First-principles data

When Au2CdSiSe4 (I-42m) is calculated with PBE0, the calculated min. direct gap is 1.058 eV. We ran PBEsol on ZnSiAs2 (Pna21) and found that its calculated min. direct gap is 1.020 eV. When ZnSiAs2 (I-42d) is measured, the smallest direct gap is 2.13 eV (300 K, A transition, electroreflectance). When Ag2GeS3 (Cc) is calculated with r²SCAN+rVV10, the calculated min. direct gap is 0.835 eV. When Ag2GeS3 (Cmc21) is measured, the smallest direct gap is 2.13 eV (powder, UV-vis diffuse reflectance). When K6ZnCdH10 (I-42m) (-1% biaxial strain in the (001) plane) is calculated with PBEsol, the calculated min. direct gap is 3.482 eV. We ran MS0 on C14H14N4O6 (P-1) (at 1 GPa) and found that its calculated min. direct gap is 2.556 eV. When Cs5AuO2Te (P4/mmm) is calculated with HSE06, the calculated min. direct gap is 2.221 eV and the median of the optical transition energies is 6.962 eV. We ran mBJ on Ca3SiO (Imma) (-2% uniaxial strain along [100]) and found that its calculated min. direct gap is 0.453 eV. Experimentally, unstrained Ca3SiO (Imma) has a band gap of 0.87 eV (powder, diffuse reflectance). When LiBiO3 (R3c) (on the lattice of LiNbO3) is calculated with GW (G₀W₀@PBEsol), the calculated min. direct gap is 2.149 eV. In the lab, unstrained LiBiO3 (Pccn) shows an optical gap of 1.7 eV (diffuse reflectance). When SrAg2SeTe (P3m1) (-3% biaxial strain in the (10-10) plane) is calculated with DD-PBE0, the calculated min. direct gap is 1.063 eV. When K3Mg2F7 (I4/mmm) is calculated with r²SCAN0, the calculated min. direct gap is 10.48 eV. When PbCdSTe (R3m) (at 1 GPa) is calculated with HSE06, the calculated min. direct gap is 1.164 eV. We ran optPBE-vdW on Mg4SnSiO8 (P3m1) and found that its calculated min. direct gap is 2.881 eV. When SnB2ZrO6 (R-3) (on the lattice of SnB2TiO6) is calculated with HSE06, the calculated min. direct gap is 3.978 eV. We ran HSE06 on Na2SeCl2Br4 (I4/m) and found that its calculated min. direct gap is 3.293 eV and its directional harmonic mean hole mass ⟨1/m_h*⟩⁻¹ is 1.898 m_e. We ran HSE06 on Zn3S2Se (P63mc) (at 4 GPa) and found that its calculated min. direct gap is 3.058 eV. We ran HSE12s on Mg2SiO4 (P-3m1) and found that its calculated min. direct gap is 7.070 eV and its median of the optical transition energies is 14.83 eV. When Mg2SiO4 (forsterite, Pnma) is measured, the band gap is 8.4 eV (single crystal). When Hf4Ni4TlInSb2 (I-4) is calculated with PBEsol, the calculated min. direct gap is 0.329 eV. We ran AM05 on KCuBi2O2Se2 (P-4m2) (on the lattice of AgCuBi2O2Se2) and found that its calculated min. direct gap is 1.061 eV. When PbMg7S6Se2 (P3m1) (on the lattice of CdMg7S6Se2) is calculated with r²SCANh, the calculated min. direct gap is 2.723 eV. When PdTe2Br6 (P-1) (at 2 GPa) is calculated with MS-B86bl, the calculated min. direct gap is 1.372 eV. When HfRe2S3Se2Te (Cm) is calculated with PBE0 (remark: doubtful: the step to a band edge, which was taken from another method's bands, may not hold here), the calculated min. direct gap is 2.168 eV. We ran PBEsol on Sn2Pb2SSe3 (P3m1) (at 1.5 GPa) and found that its calculated min. direct gap is 0.439 eV. We ran r²SCAN on Cs2CuAsCl6 (Fm-3m) and found that its calculated min. direct gap is 1.675 eV. We ran DD-r²SCANH on Sr2GaNbO6 (I4/m) and found that its calculated min. direct gap is 5.768 eV. As measured, it has a band gap of 3.8 eV (powder, diffuse reflectance). We ran HSE06 on Al3B2P5 (I-4m2) (on the lattice of Al3B2As5) and found that its calculated min. direct gap is 1.647 eV and its directional harmonic mean hole mass ⟨1/m_h*⟩⁻¹ is 0.364 m_e. When Sr2TeSeV4O16 (C2/m) is calculated with LAK, the calculated min. direct gap is 1.776 eV. When Ga2Te5 (I4/m) (+1.12% shear strain between [001] and [100]) is calculated with SCAN, the calculated min. direct gap is 1.225 eV. When Ga2Te5 (I4/m) is measured, the smallest direct gap is 1.36 eV (film, optical absorption corrected for scattering). When In7P4As3 (R3m) (R3m order with 29% unlike pairs) is calculated with revPBE0, the calculated min. direct gap is 1.522 eV. When γ-Si3N4 is calculated with r²SCAN, the calculated min. direct gap is 4.050 eV. Measurements on it find a band gap of 4.85 eV (powder, soft X-ray emission and absorption). When NiMoCl6 (R-3) is calculated with HSE06, the calculated min. direct gap is 1.382 eV, the G_VRH is 24.70 GPa, the modulus of elasticity (Hill average) is 59.17 GPa, the c11 is 56.10 GPa, the c12 is 9.67 GPa and the c13 is 22.78 GPa. We ran revM11 on CsRbAgSb (P21/m) and found that its calculated min. direct gap is 5.559 eV. We ran LDA on C7H5NO5 (P-1) (-1.6% biaxial strain in the (100) plane) and found that its calculated min. direct gap is 2.495 eV.